First-principles data

Within DFT (r2SCAN), orthorhombic BiAuOTe (Cmme, orthorhombic) is found to have a calculated band gap Eg of 0.26 eV.
ZnGaAlSeS2Te (P1) was studied in PET-OMat-S+D3(BJ) (machine-learned potential), where its minimum optical phonon frequency ω_min at the Γ point (imaginary modes negative) equals 72.63 1/cm.
Within PET-MAD-S 1.6 (machine-learned potential), rhombohedral Pd6CdMg3Si2 (R3m, rhombohedral) (remark: doubtful: the cell and its end members may not have kept one structure) is found to have a mixing energy relative to Mg2Pd3Si and Cd2Pd3Si in the R-3m structure of -5.270 meV per atom.
tetragonal ordered Si0.5Ge0.5O2 (I41md, tetragonal) was studied in DFT-PBEsol, where its calculated band gap Eg equals 3.02 eV.
GeSiC2 (P-6m2) (at 3 GPa) was studied in r²SCAN+D3(BJ), where its dilatation ΔV/V equals -7.938 %.
δ′-NbN (P63/mmc) (at 2.5 GPa) was studied in DFT-PBEsol, where its average DOS within approximately ±0.2 eV of the Fermi level equals 0.202 states/eV per atom, its mean Fermi velocity ⟨vF⟩ equals 4.805 10⁵ m/s, its polycrystalline shear modulus in the Voigt-Reuss-Hill approximation equals 215.6 GPa, its isotropic Young's modulus in the Voigt–Reuss–Hill (VRH) scheme equals 537.6 GPa, its single-crystal elastic constant C11 equals 634.5 GPa and its single-crystal elastic constant C12 equals 237.1 GPa. Experimentally, NbN (hexagonal epsilon, P63/mmc) at ambient pressure has a shear modulus of 201 GPa (ceramic, 300 K, ultrasonic measurements) and a Young's modulus of 510 GPa (ceramic, 300 K, ultrasonic measurements).
monoclinic C2MgN2S2 (P21/c, monoclinic) was studied in r²SCAN+D3(BJ), where its conduction-band effective mass equals 1.18 mₑ.
Within B3PW91, trigonal HgPb2Mg3S6 (P3m1, trigonal) is found to have an average volume per atom of 27.2 Å^3/atom.
Within PET-OMAD-S (machine-learned potential), half-Heusler CdLiAs (F-43m, cubic) is found to have a formation energy from the elements of -0.47 eV atom⁻¹.
Within HISS, tetragonal CdRb3H5 (I4/mcm, tetragonal) (lattice parameters set to Cs3CdH5 values) is found to have a calculated Eg (direct) of 4.613 eV.
Within DFT-PBEsol, cubic Mn4PdCo3 (Im-3m, cubic) is found to have an average volume per atom of 12.0 Å^3/atom.
rhombohedral Al3Pt4La (R-3m, rhombohedral) (under biaxial strain of +1.5% in the (11-20) plane) was studied in PET-OMat-S (machine-learned potential) (remark: without LO-TO splitting), where its highest-frequency Γ mode without LO–TO splitting equals 322 1/cm.
Within PET-OMAD-S (machine-learned potential), rhombohedral Al2In3NAs4 (R3m, rhombohedral) is found to have a bulk modulus K of 66 GPa.
monoclinic InAl2P2Bi (Cm, monoclinic) (lattice parameters set to InAl2P2Sb values) was studied in B1WC, where its calculated band gap Eg equals 1.33 eV.
Within MACE-MPA-0 (machine-learned potential), trigonal CsGeSbBr6 (P312, trigonal) (remark: without LO-TO splitting) is found to have a highest-frequency Γ mode without LO–TO splitting of 195 1/cm.
Within PET-OMAD-S (machine-learned potential), tetragonal CaSr2SbBr3 (P4/mmm, tetragonal) is found to have a formation energy from the elements of -1.82 eV atom⁻¹.
cubic scandium niobate (F-43m, cubic) (lattice parameters set to AlNbO4 values) was studied in DFT-PBEsol, where its minimum optical phonon frequency ω_min at the Γ point (imaginary modes negative) equals -251.9 1/cm, its one-third of the trace of the high-frequency dielectric tensor equals 2.600, its mean long-wavelength refractive index equals 1.613 and its Δn (ne − no) equals 0.000.
monoclinic CdZn3SSe2Te (Cm, monoclinic) was studied in DFT (r2SCAN), where its average volume per atom equals 24.7 Å^3/atom.
Within GW (G₀W₀@PBEsol), monoclinic Ga2AlAg3O6 (C2/m, monoclinic) (+2% axial strain along [001] at fixed cross-section) is found to have a calculated band gap Eg of 1.90 eV.
Within PBEsol+D3(BJ), tetragonal IrSr2H5 (I4mm, tetragonal) (uniaxial strain ∥ [001]: +2.4%) is found to have an average volume per atom of 13.0 Å^3/atom.
Within PET-OMAD-S+D3(BJ) (machine-learned potential), ZnSb2Se (R3m) (on the lattice of ZnSb2Te) (remark: without LO-TO splitting) is found to have a highest-frequency Γ mode without LO–TO splitting of 194 1/cm.
Within DFT (r2SCAN), tetragonal MgCa2NP (P4/mmm, tetragonal) is found to have a formation energy from the elements of -1.11 eV atom⁻¹.
tetragonal Au2MgO4 (I41/a, tetragonal) was studied in DFT (r2SCAN), where its minimum optical phonon frequency ω_min at the Γ point (imaginary modes negative) equals -75.15 1/cm, its one-third of the trace of the high-frequency dielectric tensor equals 6.779 and its mean long-wavelength refractive index equals 2.604.
Within DFT-PBEsol, Ir2In3 (P-3m1) is found to have a minimum optical phonon frequency ω_min at the Γ point (imaginary modes negative) of 91.00 1/cm.